crystal  symmetry  system  functional  remark  result  lab value
ZrTiV2N4 (zirconium titanium vanadium nitride)  P2/m  +2.4% equibiaxial strain in (001), other strain components zero  MACE-MPA-0 (machine-learned potential)  -  ΔE vs. the undeformed cell 17.17 meV/atom; mean biaxial stress (tension positive) 10.98 GPa  -
Ni3Si2  P-6m2  -  AM05  -  V/N 11.6 Å³/atom  -
ZnMnPI  Cm  -  PBEsol  -  magnetization M 0.00 μB/atom  -
Cd3MnS4 (cadmium manganese sulfide)  Amm2  -  PET-OMat-S (machine-learned potential)  -  V/N 25.0 Å³/atom  -
Cu-Al compound CuAl3  P4/mmm  -  WC  doubtful: it includes the strain energy of another functional's geometry  energy difference ΔE with respect to the C2/m phase -48.79 meV/atom  -
cubic barium stannate  Pm-3m  starting from the P4mm structure  PBE  -  theoretical minimum direct band gap 1.012 eV  smallest direct gap 3.5 eV (single crystal, onset of direct absorption, approximate, ellipsometry)
RuPt  R-3m  -  PBEsol  -  density of electronic states g(E) within roughly 0.2 eV on either side of the Fermi level 1.392 states/eV per atom; average vF 4.395 10⁵ m/s  -
antifluorite Rb2S  Fm-3m  -  HSE03  -  theoretical minimum direct band gap 3.229 eV  -
indium niobate  Cmmm  -  GW (G0W0@LDA)  -  theoretical VBM–CBM gap 3.48 eV  -
PdNiSi (palladium nickel silicide)  P6_3/mmc  -  PET-OMat-S (machine-learned potential)  -  shear modulus (VRH average) 65.68 GPa; VRH-averaged elastic modulus E 175.8 GPa; c11 308.4 GPa; c12 186.4 GPa; c13 123.6 GPa; c33 211.8 GPa  -
Ga2Au2Se3Te  P3m1  -  PBE+D3(BJ)  doubtful  V/N 26.8 Å³/atom  -
Pt-Pb compound PtPb2  P-3m1  -  LDA  -  softest optical mode frequency at q = 0 (negative if unstable) 74.01 cm⁻¹  -
Cd2ZnTe3 (cadmium zinc telluride)  Cm  +0.5% uniaxial strain parallel to [001]  PET-MAD-S 1.6 (machine-learned potential)  -  V/N 32.9 Å³/atom  -
SnGe2C3  Imm2  -  PET-MAD-S 1.6 (machine-learned potential)  -  shear modulus (VRH average) 126.0 GPa; VRH-averaged elastic modulus E 300.5 GPa; ν_VRH 0.193; empirically estimated Vickers hardness 19.02 GPa; longitudinal acoustic velocity (polycrystalline average) 7.266 km/s; transverse acoustic velocity vT in polycrystalline form 4.482 km/s  -
tungsten disulfide  -  ultrathin sheet  revPBE  -  theoretical VBM–CBM gap 1.80 eV  -
Al5P3AsSb  R3m  -  PET-OMAD-S (machine-learned potential)  -  shear modulus (VRH average) 34.84 GPa; VRH-averaged elastic modulus E 89.83 GPa; ν_VRH 0.289; empirically estimated Vickers hardness 5.261 GPa; longitudinal acoustic velocity (polycrystalline average) 6.115 km/s; transverse acoustic velocity vT in polycrystalline form 3.330 km/s  -
Ba3Al2Si2 (barium aluminum silicide)  Immm  -1.5% equibiaxial strain in (100)  PBEsol  -  V/N 29.7 Å³/atom  unstrained Ba3Al2Si2 (Immm): volume 29.86 Å³/atom (diffraction)
Mg-Hg-In-Pb compound Mg2HgIn2Pb  Pm  -3% equibiaxial strain in (010)  PBEsol  doubtful  ΔE vs. the undeformed cell 9.517 meV/atom  -
InGaPSb  P3m1  -2.4% biaxial strain in the (0001) plane  PET-OMat-S (machine-learned potential)  -  V/N 27.1 Å³/atom  -
WTiN2 (tungsten titanium nitride)  P-3m1  at the lattice parameters of WMoN2  r2SCAN  -  density of electronic states g(E) within roughly 0.2 eV on either side of the Fermi level 0.203 states/eV per atom; average vF 4.148 10⁵ m/s  -
GeSi2O6  C2  +1% uniaxial strain along [100]  PBE  -  lattice parameter a 8.894 Å; b 4.992 Å; c 5.560 Å; mass density 3.024 g cm⁻³; ⟨dNN⟩ 1.645 Å; shortest Ge–neighbor distance in the first coordination shell 1.755 Å  -
Lu6ZnPbC2 (lutetium zinc lead carbide)  P4/mmm  -  PET-MAD-S 1.6 (machine-learned potential)  -  softest optical mode frequency at q = 0 (negative if unstable) 60.79 cm⁻¹  -
Li2MnF4 (lithium manganese fluoride)  Cmmm  -2% equibiaxial strain in (001)  PBEsol  -  V/N 10.9 Å³/atom  -
ordered Sc0.6In0.4N  C2/m  -  LDA  doubtful: it includes the strain energy of another functional's geometry  formation energy -1.57 eV/atom  -